PBE run on MoW2Ta in P2/m, biaxial ε_∥ = +2.25%, (001) plane finished: DOS near E_F (about ±0.2 eV) = 0.409 states/eV per atom, mean Fermi speed = 7.243 10⁵ m/s
MS2 run on Ti3MoW2Si3 in I4mm (remark: doubtful: it includes the strain energy of another functional's geometry) finished: E_form = -0.2 eV atom⁻¹
PBE run on Ga2PAs in P-4m2 finished: calculated band-gap energy = 0.7 eV [measured: Ga2PAs (alloy, F-43m): band gap = 2.0 eV (300 K)]
PBE run on SnSi11 in Cm, -1.5% uniaxial strain along [001] finished: longest Si bond length in the first coordination shell = 2.559 Å, mean ε_trans = 0.304 %
PBEsol+SOC run on Nb2Ta2TiN5 in I4/mmm (remark: doubtful: it includes the strain energy of another functional's geometry) finished: E_form = -1.3 eV atom⁻¹
PBE run on Ni4GeSi3 in R3 finished: E_form = -0.3 eV atom⁻¹
PBE run on TiCoNi2Al2 in P3m1 finished: unit cell dimension a = 4.109 Å, cell parameter along the c axis = 5.101 Å, mass density = 6.193 g cm⁻³, average nearest-neighbour interatomic distance = 2.508 Å, minimum first-shell distance around Al = 2.510 Å, longest Al bond length in the first coordination shell = 2.950 Å
PET-OMat-S+D3(BJ) (machine-learned potential) run on In2SeS, 2D slab finished: average in-plane Young's modulus Y_2D = 47.17 N/m
PBE run on Ruddlesden–Popper Sn2Ba3O7 finished: cell volume per atom = 16 A^3/atom
r²SCAN run on rock-salt silver chloride in Fm-3m, (111) plane strained biaxially by +2.4%, remaining dimensions unchanged finished: strain energy E_s = 5.726 meV/atom, mean in-plane stress σ_∥ (positive = tensile) = 2.284 GPa
LDA run on Y2PCl3 in P4/mmm finished: DOS near E_F (about ±0.2 eV) = 0.252 states/eV per atom
PBE run on KCsTeCl6 in F-43m, uniaxial [110] strain of -1% finished: mass density = 2.901 g cm⁻³, average nearest-neighbour interatomic distance = 2.814 Å, minimum first-shell distance around Cl = 2.560 Å, longest Cl bond length in the first coordination shell = 2.563 Å, mean ε_trans = 0.277 %